At the LDA level, Se substituting for O (site 3 of 3) in La2ZnTiO6 (P21/c) (1 in 24) shows a calculated width of the largest electronic gap close to EF of 2.594 eV and a calculated E_LUMO − E_HOMO of 2.594 eV. In experiments on undoped La2ZnTiO6 (P21/c), the band gap is 3.9 eV (powder, diffuse reflectance).
At the HSE06 level, ordered Hg0.5Zn0.5Se0.5Te0.5 (P1) shows a calculated width of the largest electronic gap close to EF of 0.821 eV and a calculated E_LUMO − E_HOMO of 0.821 eV.
According to HSE06, Na2BiSbTe4 (P2/m) has a calculated width of the largest electronic gap close to EF of 1.327 eV and a calculated E_LUMO − E_HOMO of 1.327 eV.
According to HSE06, substitutional N on the O site (N(O)) (3-fold site) in Sr2Ta2O7 (C2/m) (substituted fraction x = 1/21) has a calculated width of the largest electronic gap close to EF of 2.525 eV, a calculated E_LUMO − E_HOMO of 2.369 eV, a M_tot per cell of 1 μB and a largest single-site spin moment (m_max) of 0.669 μB. As measured, undoped Sr2Ta2O7 (Cmcm) has a band gap of 4.6 eV.